At the SCAN level, rhombohedral SrSnS₃ (R3m, #160) shows a theoretical band gap E_g of 0.42 eV.
At the PBEsol+D3 level, orthorhombic BAl₃As₄ (Amm2, #38) shows a theoretical band gap E_g of 0.44 eV.
According to HSE06@PBE, an atomically thin sheet of ordered W₀.₅Mo₀.₅Se₂ (+1.2% biaxial strain in its plane) (remark: doubtful: the step to a band edge, which was taken from another method's bands, may not hold here) has a theoretical band gap E_g of 2.01 eV.
At the HSE06@PBE level, α-quartz silicon(IV) oxide (P3₂21, #154) shows a theoretical band gap E_g of 7.60 eV. In experiments on SiO2 (P3221), the band gap is 8.9 eV (α-quartz).
At the r2SCAN level, trigonal ordered Ga₀.₅Al₀.₅N (P3m1, #156) shows a theoretical band gap E_g of 3.27 eV.
According to PBE, rhombohedral Ni₂CuSn (R3m, #160) (-2% biaxial strain in the (0001) plane) has a theoretical band gap E_g of 0.00 eV.
At the PBEsol level, trigonal AuAg₃In₄ (P3m1, #156) shows a theoretical band gap E_g of 0.00 eV.
According to GW (G0W0 from PBE), Zn2PbGeO6 (R3) (remark: doubtful: the step to a band edge, which was taken from another method's bands, may not hold here) has a theoretical band gap E_g of 1.23 eV.
According to PBEsol, HfZrTiN3 (Imm2) (+1.5% uniaxial strain along [100], other dimensions held) has a theoretical band gap E_g of 0.00 eV.
According to MS2, rock-salt carborundum has a theoretical band gap E_g of 0.00 eV. When SiC (4H, P63mc) is measured, the band gap is 3.28 eV (300 K).
At the r2SCAN level, an atomically thin sheet of ordered MoS₀.₅Se₁.₅ (+1% uniaxial strain along a shortest lattice vector) shows a theoretical band gap E_g of 1.55 eV.
According to PBEsol, Hf3SnO8 (C2/m) has a theoretical band gap E_g of 2.69 eV.
At the GW (G0W0 from PBE) level, fluorite hafnium(IV) oxide (at 6 GPa) shows a theoretical band gap E_g of 5.25 eV. Measurements on HfO2 (phase not stated) at ambient pressure find a band gap of 5.8 eV (approximate value).
According to PBE, an atomically thin sheet of SnSe (stannous selenide) (remark: doubtful: the cell's symmetry or starting geometry may have kept it from a lower structure) has a theoretical band gap E_g of 0.77 eV.
At the LDA level, monoclinic ZrTa₂NbN₄ (P2/m, #10) shows a theoretical band gap E_g of 0.00 eV.
According to HSE06, an atomically thin sheet of ordered Sn₀.₅Ge₀.₅Te (+1% biaxial strain in its plane) has a theoretical band gap E_g of 1.11 eV.
According to HSE06@PBE, orthorhombic PbHg₄S₅ (Imm2, #44) (-1% biaxial strain in the (100) plane) has a theoretical band gap E_g of 1.21 eV.
According to HSE06, monoclinic ordered Ge₀.₂₅Si₀.₇₅O₂ (C2, #5) (on the lattice of SnSi3O8) has a theoretical band gap E_g of 6.52 eV.
At the revPBE level, hexagonal Ni₂Au₂CdGe (P-6m2, #187) shows a theoretical band gap E_g of 0.00 eV.
At the WC level, tetragonal zircon BiVO4 (I41/amd) (at 6 GPa) shows a theoretical band gap E_g of 2.20 eV.
According to LDA, trigonal ordered In₀.₅Ga₀.₅Sb (P3m1, #156) (+2% uniaxial strain along [1-100]) has a theoretical band gap E_g of 0.00 eV. When unstrained In0.5Ga0.5Sb (alloy, F-43m) is measured, the band gap is 0.34 eV.
At the HSEsol level, paraguanajuatite (dibismuth triselenide) shows a theoretical band gap E_g of 0.50 eV. As measured, Bi2Se3 (R-3m) has a band gap of 0.27 eV (tetradymite, 298 K).
According to LDA, 4H-ZnS (P63mc) (started as P63mc (form 2)) has a theoretical band gap E_g of 1.93 eV. Experimentally, it has a band gap of 3.85 eV (4H).
According to HSE06, Ga4As3P (P-43m) (on the lattice of Al4As3P) has a theoretical band gap E_g of 1.41 eV. Experimentally, Ga4As3P (alloy, F-43m) has a band gap of 1.72 eV (film, photoluminescence).